{"compound": "monoclinic Al2O3(010) surface", "space_group": "C2/c, monoclinic", "system": "11.5 Å thick film", "lab value": "bulk Al2O3 (α (corundum), R-3c): band gap 9.0 eV (approximate value)", "method": "r²SCAN", "theoretical min. direct gap [eV]": 4.275}
{"compound": "rhombohedral Sn2Te2Se", "space_group": "R-3m, rhombohedral", "system": "2D slab, 1 layer thick", "method": "LDA", "energy of cleavage [J/m²]": 0.30}
{"compound": "monoclinic Cu9Ca2Sr(100) surface", "space_group": "C2/m, monoclinic", "system": "12.6 Å thick film", "method": "PET-MAD-S 1.6 (machine-learned potential)", "E_surf [J/m²]": 1.03}
{"compound": "hexagonal AlTa2HfC2", "space_group": "P6_3/mmc, hexagonal", "system": "Ge substitutional on C (Ge_C), site fraction 1/16", "method": "optPBE-vdW", "remark": "doubtful: it includes the strain energy of another functional's geometry", "energy of substitution [eV]": 4.35}
{"compound": "Ga2AuBa", "system": "slab model of the (11-20) surface, thickness t ≈ 9 Å (ordered-cell indices)", "method": "r²SCAN", "N(E) within ~0.2 eV of E_F [states/eV per atom]": 0.485}
{"compound": "trigonal CuNiCo4", "space_group": "P3m1, trigonal", "method": "HSE06", "remark": "doubtful: the run may have ended in a false, metastable or unconverged electronic or spin state", "net spin moment [Bohr magnetons per atom]": 1.32}
{"compound": "Cu3Au-type Pt3Zr", "method": "optB86b-vdW", "theoretical electronic band gap [eV]": 0.00}
{"compound": "C54 Al2Ru", "lab value": "band gap 0.3 eV (polycrystal, 95% dense, Arrhenius fit of resistivity above 500 K)", "method": "HSE06", "remark": "doubtful: the step to a band edge, which was taken from another method's bands, may not hold here", "theoretical width of the largest electronic gap close to E_F [eV]": 0.609, "theoretical ε(lowest unoccupied) − ε(highest occupied) [eV]": 0.609}
{"compound": "tetragonal AgPt3Ca2Ge4", "space_group": "P-4m2, tetragonal", "system": "neutral Pt antisite on the Ge site (Pt_Ge) (site 1 of 3), 30-atom simulation cell, with respect to the elemental phases", "method": "r2SCAN+SOC", "formation energy [eV]": 0.51}
{"compound": "orthorhombic SnCuYS3", "space_group": "Ama2, orthorhombic", "method": "PBEsol", "strong optical absorption onset E_onset at 10 μm⁻¹ [eV]": 2.248, "optical reflectance for 589 nm light [%]": 38.11, "optical constant n at 589 nm": 4.208, "absorption index k at 589 nm": 0.271, "optical constant n at 193 nm": 1.558, "absorption index k at 193 nm": 2.076}
{"compound": "orthorhombic Co6Fe5Si(001) surface", "space_group": "Immm, orthorhombic", "system": "11.8 Å thick film", "method": "r²SCAN", "net spin moment [Bohr magnetons per atom]": 2.05}
{"compound": "Ni2GeO4", "space_group": "Fd-3m", "system": "Zr substituting for Ni, 1 in 8", "method": "r²SCAN", "remark": "doubtful: the moment doesn't fit the electron count, so bands are partly filled on this k-mesh", "total spin moment m_s of the cell [μ_B]": 12.29, "max. atomic spin moment m_s [μ_B]": 1.646}